Simulation summary

When tetragonal Pb₂ZnSn₂Te₅ (space group P4mm, no. 99) is calculated with PET-MAD-S 1.6 (machine-learned potential) (remark: without LO-TO splitting), the highest-frequency Γ mode without LO–TO splitting is 152 cm^-1.
We ran SevenNet-l3i5 (machine-learned potential) on trigonal ZrTi₂Mo₃N₆ (space group P3m1, no. 156) (remark: without LO-TO splitting) and found that its highest-frequency Γ mode without LO–TO splitting is 603 cm^-1.
We ran PET-OMat-S (machine-learned potential) on orthorhombic GeSi₂ (space group Imma, no. 74) (remark: without LO-TO splitting) and found that its highest-frequency Γ mode without LO–TO splitting is 489 cm^-1.
When orthorhombic Y₃Sc₄GaN₈ (space group Pmmm, no. 47) is calculated with r2SCAN+D3(BJ) (remark: without LO-TO splitting), the highest-frequency Γ mode without LO–TO splitting is 697 cm^-1.
When cubic MnPtGa (space group F4̄3m, no. 216) is calculated with DFT-PBEsol (remark: not the ground state; without LO-TO splitting), the highest-frequency Γ mode without LO–TO splitting is 197 cm^-1.
We ran DFT-PBEsol on hexagonal NiHI (space group P6₃/mmc, no. 194) (remark: without LO-TO splitting) and found that its highest-frequency Γ mode without LO–TO splitting is 1932 cm^-1.
When trigonal PbGe₇ (space group P3m1, no. 156) is calculated with MACE-MPA-0 (machine-learned potential) (remark: without LO-TO splitting), the highest-frequency Γ mode without LO–TO splitting is 259 cm^-1.
When a sheet of InScSTe2 is calculated with DFT-PBEsol (remark: without LO-TO splitting), the highest-frequency Γ mode without LO–TO splitting is 279 cm^-1.
When rhombohedral SnSi₄C₅ (space group R3m, no. 160) is calculated with GFN1-xTB (tight binding) (remark: without LO-TO splitting), the highest-frequency Γ mode without LO–TO splitting is 862 cm^-1.
We ran PET-OMat-S (machine-learned potential) on cuprite-structure Ag₂O (P = 2 GPa) (remark: without LO-TO splitting) and found that its highest-frequency Γ mode without LO–TO splitting is 537 cm^-1. As measured, Ag2O (Pn-3m) at ambient pressure has a highest zone-centre phonon of 540 cm⁻¹ (powder, 300 K, far-infrared absorption).
We ran rVV10 on hexagonal CrNbSe₄ (space group P6̄m2, no. 187) (remark: doubtful; without LO-TO splitting) and found that its highest-frequency Γ mode without LO–TO splitting is 343 cm^-1.
When orthorhombic FeCo₂Ni₄Ag (space group Pmm2, no. 25) is calculated with MACE-MPA-0 (machine-learned potential) (remark: without LO-TO splitting), the highest-frequency Γ mode without LO–TO splitting is 248 cm^-1.
We ran DFT-PBE on trigonal ZnAl₂ (space group P3̄m1, no. 164) (biaxially strained by -2% in the (0001) plane) (remark: doubtful: the k-mesh, or the interpolation on it, may be too coarse; without LO-TO splitting) and found that its highest-frequency Γ mode without LO–TO splitting is 265 cm^-1.
We ran MACE-MPA-0 (machine-learned potential) on trigonal Si₃C₂Ge (space group P3m1, no. 156) (remark: without LO-TO splitting) and found that its highest-frequency Γ mode without LO–TO splitting is 835 cm^-1.
When orthorhombic Cu₃Mn (space group Pmmm, no. 47) is calculated with MACE-MPA-0 (machine-learned potential) (remark: not the ground state; without LO-TO splitting), the highest-frequency Γ mode without LO–TO splitting is 232 cm^-1.
We ran Stillinger-Weber (force field) on orthorhombic HgZnSeTe (space group Pmm2, no. 25) (remark: without LO-TO splitting) and found that its highest-frequency Γ mode without LO–TO splitting is 302 cm^-1.